Computed values

Calculations on Al3 Ga1 In3 Sb7 [R3m] with MACE-MPA-0 (machine-learned potential) yield a bulk modulus of 45 GPa.
Calculations on beta-InSe [P63/mmc] ((0001) in-plane biaxial strain of +0.5%) with HSE06@PBE yield a computed smallest direct gap of 0.893 eV. In experiments on InSe (P63/mmc), the band gap is 1.34 eV (as the energy of the lowest free exciton, at 17 K, by optical absorption, on a single crystal).
Calculations on Co1 Cu1 Mo2 [P4/mmm] with LAK yield a density of states within about 0.2 eV of the Fermi level of 0.894 states/eV per atom and a mean Fermi velocity of 3.743 10⁵ m/s.
With DFT (PBE), we obtain for B2 Co1 Pt1 [P21/m] (same cell size and shape as FeCoB2) a mean distance to the nearest neighbour of 1.941 Å and a mean distance from the Pt site to its 7 nearest neighbours of 2.154 Å.
Calculations on ordered Ga0.5Al1.5S3 [R3] ((0001) in-plane biaxial strain of +1.6%) with GW (G0W0@PBE) yield a computed band gap of 2.81 eV.
Calculations on body-centered cubic V with DFT (PBEsol) yield an elastic Debye temperature of 344.0 K. Experimentally, V (Im-3m) has a Debye temperature of 383 K (A2).
Calculations on Bi1 Li1 Mg1 [P4/nmm] with r2SCAN meta-GGA yield a lowest optical phonon at the zone centre (negative if imaginary) of 51.27 cm⁻¹.
Calculations on gray Se ((0001) in-plane biaxial strain of +1%) with r²SCAN+D3(BJ) yield a lattice constant c of 5.000 Å, a density of 4.762 g/cm³, a mean distance to the nearest neighbour of 2.380 Å, a shortest distance from Se to its first shell of neighbours of 2.380 Å, a longest distance from Se to its first shell of neighbours of 2.380 Å and a strain normal to the (0001) plane of -0.455 %. Measurements on unstrained Se (grey hexagonal, P3121) find a = 4.366, c = 4.959 Å. Measurements on unstrained Se (grey, P3121) find a density of 4.8 g/cm³ (298 K).
Calculations on cubic spinel V2AlO4 with DFT-LDA yield a lattice constant a of 8.043 Å, a density of 4.925 g/cm³, a mean distance to the nearest neighbour of 1.815 Å, a shortest distance from V to its first shell of neighbours of 2.014 Å and a longest distance from V to its first shell of neighbours of 2.014 Å. In experiments on it, a = 8.192 Å (diffraction).
Calculations on SrAg2ZrSn2 [R3m] (-0.8% biaxial strain in the (0001) plane) with DFT (PBEsol) yield a strain normal to the (0001) plane of 0.851 %.
With DFT (PBEsol), we obtain for GaYN2 [P3m1] (remark: doubtful) a hole mass (harmonic mean over directions) of 1.691 m_e.
Calculations on Cu1 Mg2 [P6222] with EAM (force field) (remark: doubtful: it relaxed to a cell whose proportions differ from the given one's by over 8%) yield a volume of 19.6 Å³ per atom. When Cu1 Mg2 (Fddd) is measured, the volume is 18.22 Å³/atom (diffraction).
With Vashishta (force field), we obtain for beta-cristobalite SiO2 [I-42d] a volume of 14.5 Å³ per atom. As measured, SiO2 (P3221) has a volume of 12.56 Å³/atom (298 K, diffraction).
Calculations on Al4 Rh3 [Cm] with DFT (PBEsol) yield a density of 6.714 g/cm³, a mean distance to the nearest neighbour of 2.494 Å, a lattice constant a of 9.045 Å, a lattice constant b of 2.862 Å, a lattice constant c of 7.967 Å and a β of the conventional cell of 92.22 °.
Calculations on In2CS [P3m1] (+1% biaxial strain in the (0001) plane) with MACE-MPA-0 (machine-learned potential) yield a lowest optical phonon at the zone centre (negative if imaginary) of 50.22 cm⁻¹.
Calculations on NaLiS2 [P63/mmc] (+0.75% biaxial strain in the (0001) plane) with r2SCAN meta-GGA yield a volume of 19.6 Å³ per atom.
With PBE0@PBE, we obtain for Ge1 K1 Li3 O4 [P-1] ((001) in-plane biaxial strain of -1.5%) a computed band gap of 6.29 eV.
Calculations on FePt2Co [P4/mmm] with r2SCAN meta-GGA (remark: without LO-TO splitting) yield a highest zone-center phonon of 230 cm⁻¹.
Calculations on Cd1 Sb2 Sn1 [P3m1] with PBE+rVV10L yield a computed band gap of 0.00 eV.
Calculations on ordered CdS0.2Se0.8 [R3m] ((001) in-plane biaxial strain of +1%) with rSCAN yield a computed band gap of 1.00 eV.
Calculations on La1 Pt5 [P6/mmm] (applied [1-100]–[11-20] shear of +3.6%) with r2SCAN meta-GGA (remark: doubtful) yield a density of states within about 0.2 eV of the Fermi level of 0.690 states/eV per atom.
Calculations on Ag1 Ba2 Sb1 [Fm-3m] ((110) in-plane biaxial strain of -1%) with DFT (PBE) (remark: doubtful: the gap is so narrow that the bands may be inverted) yield a hole mass (harmonic mean over directions) of 0.202 m_e.
With r²SCAN+rVV10, we obtain for ordered In0.5Ga0.5S [P63mc] a computed smallest direct gap of 1.400 eV.
With PET-OMat-S (machine-learned potential), we obtain for ordered K0.75Na0.25Ag2 [P3m1] a bulk modulus of 31 GPa.